Calculated properties

1. BaPb₂As₂O₈ in No. 1: PBEsol volume 15.3 Å^3/atom
2. In₂SeS in No. 160: PBE+D3(BJ) volume 27.8 Å^3/atom
3. Al₆PAs₅ in No. 6: PET-MAD-S 1.6 (machine-learned potential) volume 22.5 Å^3/atom
4. In₂Ga₂SbP₃ in No. 160: PBE volume 25.9 Å^3/atom
5. Mg₃ZnHg₂O₆ in No. 5: PBEsol volume 13.5 Å^3/atom
6. VNbS₄ in No. 65: MACE-MPA-0 (machine-learned potential) volume 19.0 Å^3/atom
7. Au in Fm-3m: CHGNet 0.3.0 (machine-learned potential) volume 18.2 Å^3/atom [experiment: volume 16.96 Å³/atom (diffraction)]
8. beta-HgS in F-43m: Stillinger-Weber (force field) volume 25.1 Å^3/atom [experiment: volume 25.05 Å³/atom (diffraction)]